rhombohedral Rh₅Sn (R32, No. 155) | DFT (LDA) | N(E) within ~0.2 eV of EF 1.629 states/eV per atom
tetragonal AlTlBi₂ (I4̄2d, No. 122) | DFT (r2SCAN) (remark: without LO-TO splitting) | highest Γ-point phonon frequency 275 1/cm
zircon-type BNbO₄ | DFT (r2SCAN) | calculated minimum direct band gap 3.147 eV
tetragonal SrTiNiAs₂ (I4̄m2, No. 119) | PBEsol+DMFT | calculated band-gap energy 0.00 eV
tetragonal NiCu₂Al (P4/mmm, No. 123) | DFT (r2SCAN) | crystallographic density Dx 7.602 g cm⁻³ | avg. NN distance rNN 2.501 angstrom | cell length a 3.537 angstrom | lattice parameter c 3.715 angstrom | average of the 12 shortest interatomic distances from the Ni site 2.544 angstrom
IrPtRh2 (P2/m) | DFT (r2SCAN) | volume per atom 14.2 A^3/atom
trigonal NiCu₃Ag₂ (P3̄m1, No. 164), +2% uniaxial strain along [0001], other dimensions held | r²SCAN+SOC | N(E) within ~0.2 eV of EF 0.456 states/eV per atom | E(ε) − E(0) 3.768 meV/atom | stress along the uniaxial loading direction (positive for tension) 4.120 GPa
orthorhombic CoB (cobalt monoboride) (Cmcm, No. 63) | DFT (LDA) | volume per atom 7.4 A^3/atom [experimental value: CoB (Pnma): volume = 7.86 Å³/atom (diffraction)]
TaAl (Immm) | MN15-L | N(E) within ~0.2 eV of EF 0.584 states/eV per atom | average vF 5.219 10⁵ m/s
tetragonal ordered Rb₂Sr₂As₀.₅P₀.₅Bi (I4mm, No. 107) | DFT (r2SCAN) | volume per atom 43.1 A^3/atom
1T-PdS2 (P-3m1) | r²SCAN+D3(BJ) (remark: without LO-TO splitting) | highest Γ-point phonon frequency 329 1/cm [experimental value: PdS2 (Pbca): highest zone-centre phonon = 482 cm⁻¹ (film, 10 nm, polarized Raman)]
monoclinic Rb₂PbCd₂S₄ (C2/m, No. 12) | DFT-PBEsol | volume per atom 27.6 A^3/atom
GaAlB2N4 (R3m), +1% biaxial strain in the (0001) plane | DFT (r2SCAN) | perpendicular strain ε⊥ along the (0001) normal -0.298 %
W3Ag (Immm) | DFT-PBEsol | minimum optical phonon frequency ω_min at the Γ point (imaginary modes negative) 86.93 1/cm | dimensionless electron–phonon coupling λel-ph 0.601 | electron mean free path (EMFP) at 300 K 4.061 nm
MgV2O6 (C2/m), -3.6% uniaxial strain along [100] | DFT-PBEsol (remark: doubtful: a label or description may not fit the structure that was computed; without LO-TO splitting) | highest Γ-point phonon frequency 994 1/cm [experimental value: unstrained MgV2O6 (monoclinic brannerite-type, C2/m): highest zone-centre phonon = 922 cm⁻¹ (powder, 300 K, Raman)]
monoclinic Sr₂SnO₄ (strontium orthostannate) (P2₁/m, No. 11), at 4 GPa | AM05 | calculated band-gap energy 2.56 eV [experimental value: Sr2SnO4 (Cmce) at ambient pressure: optical gap = 4.6 eV (roughly, at an unstated temperature, by optical absorption)]